{"formula": "TiSrO₃", "sg": "P2₁/m, monoclinic", "case": "[001] axis strained uniaxially by -1.5%", "xc": "hybrid DFT (HSE06)", "theoretical minimum direct band gap [eV]": 5.910, "measured": "unstrained TiSrO3 (cubic perovskite, Pm-3m): smallest direct gap = 3.75 eV (Γ-Γ)"}
{"formula": "NbBiO₄", "sg": "C2/c, monoclinic", "case": "(001) in-plane biaxial strain of -2%", "xc": "DFT-PBEsol", "theoretical minimum direct band gap [eV]": 2.607, "measured": "NbBiO4 (P-1): optical gap = 3.36 eV (at an unstated temperature, by diffuse reflectance, on a polycrystal)"}